First-principles data

According to HSE, a neutral Zn interstitial in InGaZnO4 [R3m] (28-atom cell, from the pure elements) (remark: doubtful: it includes the strain energy of another functional's geometry) has a formation enthalpy of 4.4 eV.
At the r2SCAN+SOC level, neutral antisite P on the As sublattice (site 4 of 5) in triclinic In$_7$GaP$_3$As$_5$ [P1] (32-atom supercell, referenced to the pure elements) (remark: doubtful: it includes the strain energy of another functional's geometry) shows a formation enthalpy of 0.0 eV.
At the HSE06+D3(BJ) level, an O atom occupying a S lattice site (site 2 of 4) in trigonal Hf$_4$S$_4$SeTe$_3$ [P3m1] (1 in every 12 substituted) shows a substitution energy of -1.8 eV.
According to r2SCAN+rVV10, a neutral Zn vacancy in orthorhombic Cd$_2$Zn$_2$S$_3$Se [Amm2] (32-atom supercell, referenced to the pure elements) has a formation enthalpy of 4.2 eV.
At the HSE level, a (100)-oriented film of Sr$_6$MgAg (t$_{film}$ ≈ 9 Å, surface ∥ parent {110}_tet, Cd replacing the outermost Mg) shows a vacuum work function of 2.6 eV.
According to GGA-PBEsol, tetragonal Co$_2$PtPd [P4/nmm] (remark: without LO-TO splitting) has a highest Γ-point phonon frequency of 279 cm^-1.
At the HSE level, the (001) surface of MgS2 [Pa-3] (12.1 Å film) shows an ionisation energy of 6.2 eV.
At the HSE level, rhombohedral YIn$_3$Te$_4$ [R$\bar{3}$m] shows an electronic DOS in a window of about ±0.4 eV centered on the Fermi energy of 0.218 states/eV per atom.
According to rVV10, a Te atom occupying a Br lattice site in monoclinic C$_2$NH$_8$Br [P2$_1$/m] (1 in every 4 substituted) has a total spin moment m$_s$ of the cell of 1 μB and a largest atomic spin magnetic moment of 0.399 μB.
According to PET-OMat-S (machine-learned potential), Nb3B4 [Immm] has a volume per atom of 11 Å³ per atom. As measured, Nb3B4 (Immm) has a volume of 10.97 Å³/atom (diffraction).
At the r²SCAN level, Y substituting for Mo in D019 MoCo3 [P63/mmc] (1 in 6) shows an electronic DOS in a window of about ±0.4 eV centered on the Fermi energy of 0.706 states/eV per atom, a spin polarisation near the Fermi level of -19.46 %, a total spin moment m$_s$ of the cell of 8.56 μB and a largest atomic spin magnetic moment of 0.713 μB.
According to HISS, a (110)-oriented film of Zr$_2$PdAl (thickness ≈ 11 Å) has a computed E$_g$ of 0.0 eV.
At the GGA-PBEsol level, triclinic Cu$_3$Nb$_2$O$_8$ (010) [P$\bar{1}$] (slab thickness = 4.8 Å) (remark: not the ground state) shows a surface energy γ of 1.3 J m⁻².
At the r²SCAN level, monoclinic AgZnGaTe$_3$ [Cm] (remark: doubtful) shows a hole conductivity effective mass (directional harmonic mean) of 0.185 m0.
At the r²SCAN level, the (101) surface of Ti5In4Ga [P4/mmm] (11.6 Å film) shows a surface energy γ of 1.7 J m⁻².
At the GGA-PBEsol level, a Cl atom occupying a F lattice site (site 3 of 3) in triclinic Cs$_3$CuF$_6$ [P$\bar{1}$] (1 in every 18 substituted) shows a cell parameter a of 6.635 angstrom, a b-axis lattice constant of 6.878 angstrom, a c lattice constant of 6.497 angstrom, a ⟨d$_{NN}$⟩ at the dopant site of 2.303 angstrom and a volumetric strain based on volume per atom of 3.828 %.